Formula	Symmetry	System	measured	Functional	Remark	Result
CsKSe	P42/mmc	-	-	PBEsol	-	static dielectric constant 8.0
CuInSiO4	Imma	-	-	r2SCAN	-	V/N 11.0 Å³ per atom
NbRh3	Pm-3m	-3% biaxial strain parallel to (111), zero out-of-plane strain	-	HISS	-	density of states within about 0.2 eV of the Fermi energy 0.299 states/eV per atom; average band velocity magnitude at EF 7.879 10⁵ m/s; energy difference ΔE with respect to the unstrained lattice 66.12 meV/atom; average of the two in-plane principal stresses (tension taken as positive) -27.25 GPa
MgLu2SnO6	R-3	-	-	r²SCAN+D3(BJ)	-	V/N 12.3 Å³ per atom
TaWV2S8	Pmm2	+2.4% biaxial strain in the (010) plane, other dimensions held	-	HSE06+D3(BJ)	-	magnetization M 0.24 μB per atom
Ga2AlNSb2	Imm2	-	-	r2SCAN	without LO-TO splitting	highest optical phonon frequency at Γ 541 cm-1
PtRhCu2	Cmmm	on the lattice of PtAgCu2	-	optB86b-vdW	-	magnetization M 0.00 μB per atom
Y3AgZn2	P4/mmm	-	-	PBEsol	-	formation energy from the elements -0.36 eV per atom
Cd2HfSnO6	R3	+3% biaxial strain in the (0001) plane, other dimensions held	-	rev-vdW-DF2	-	computed Eg^dir 1.591 eV
Ta2CoIr3	R-3m	-	-	HSE06	-	computed VBM–CBM gap 0.00 eV
Sc4PAs3	Cmmm	+3% uniaxial strain along [010]	-	optB88-vdW	-	density of states within about 0.2 eV of the Fermi energy 0.126 states/eV per atom
AuInTe2	I-42m	-	-	PBEsol	-	V/N 33.0 Å³ per atom
In3GaAl2As6	P3m1	-	-	HSE06	-	computed Eg^dir 0.777 eV
MgPt2In	I4/mmm	biaxial ε∥ = +1.5%, (001) plane	-	r2SCAN	without LO-TO splitting	highest optical phonon frequency at Γ 276 cm-1
InAl2PAs2	Immm	-	-	HSE06	-	V/N 18.9 Å³ per atom
C2HgN2	I-42d	pressurized to 0.5 GPa	-	rVV10	-	computed VBM–CBM gap 4.46 eV
ScGaCO	P63mc	-	-	MS0	-	hole conductivity effective mass (directional harmonic mean) 0.503 m0
Mg3HfZr2Ir3In3	Imm2	-	-	MACE-MPA-0+D3(BJ) (machine-learned potential)	-	V/N 17.5 Å³ per atom
CuTlSe2	P-4m2	-	-	HSE06	-	computed VBM–CBM gap 0.00 eV
GePb5C2	Pmm2	-	-	PET-MAD-S 1.6 (machine-learned potential)	-	formation energy from the elements 0.89 eV per atom
VRuIrGa	F-43m	pressurized to 4.5 GPa	-	v2-sregTM	-	density of states within about 0.2 eV of the Fermi energy 0.717 states/eV per atom; average band velocity magnitude at EF 1.704 10⁵ m/s; spin polarisation in the vicinity of the Fermi level 94.30 %; maximum spin magnetic moment on a single atom 0.948 μ_B
CuInGa4Te8	P-42m	-	-	r2SCAN	doubtful	electron effective mass m* 0.12 m0
CV2	P-3m1	-	-	GFN1-xTB (tight binding)	without LO-TO splitting	highest optical phonon frequency at Γ 424 cm-1
Ca2MgTe3	P-3m1	-	-	M08-HX	-	computed Eg^dir 5.579 eV
NaCd2AlS4	I-42m	-	-	r2SCAN	-	density ρ 3.485 g/cm3; average nearest-neighbor distance ⟨dNN⟩ 2.387 angstrom; lattice parameter a 6.075 angstrom; cell length c 10.41 angstrom; avg. NN distance at the Cd site (4 neighbors) 2.555 angstrom
MnFe2Ni	I4/mmm	biaxial ε∥ = +1%, (001) plane	-	PET-OMat-S (machine-learned potential)	-	energy difference ΔE with respect to the unstrained lattice 1.469 meV/atom; average of the two in-plane principal stresses (tension taken as positive) 1.988 GPa
InGaS2Se	Cm	biaxial ε∥ = +0.75%, (001) plane	-	r2SCAN	without LO-TO splitting	highest optical phonon frequency at Γ 325 cm-1
SiP	P-3m1	biaxial ε∥ = +0.5%, (0001) plane	-	PET-OMat-S+D3(BJ) (machine-learned potential)	-	energy difference ΔE with respect to the unstrained lattice 0.586 meV/atom; average of the two in-plane principal stresses (tension taken as positive) 0.936 GPa
CdSiP2 chalcopyrite	-	biaxial ε∥ = +2%, (100) plane	unstrained CdSiP2 (I-42d): refractive index 3.11 (at 1064 nm, along c, quoted index for the pump beam)	r2SCAN	-	wavenumber of the lowest-lying optical phonon at the Brillouin zone centre (negative if imaginary) 70.62 cm-1; average ε∞ 9.707; directionally averaged long-wavelength refractive index 3.116
Mg2SeTe	I-42d	-	-	r2SCAN	-	V/N 29.8 Å³ per atom
Pt3InSb	P-6m2	-	-	r2SCAN	-	V/N 19.2 Å³ per atom
Ga5As4Sb	R3m	-	-	r2SCAN	-	density ρ 5.342 g/cm3; average nearest-neighbor distance ⟨dNN⟩ 2.468 angstrom; lattice parameter a 4.075 angstrom; cell length c 49.94 angstrom; avg. NN distance at the Ga site (4 neighbors) 2.497 angstrom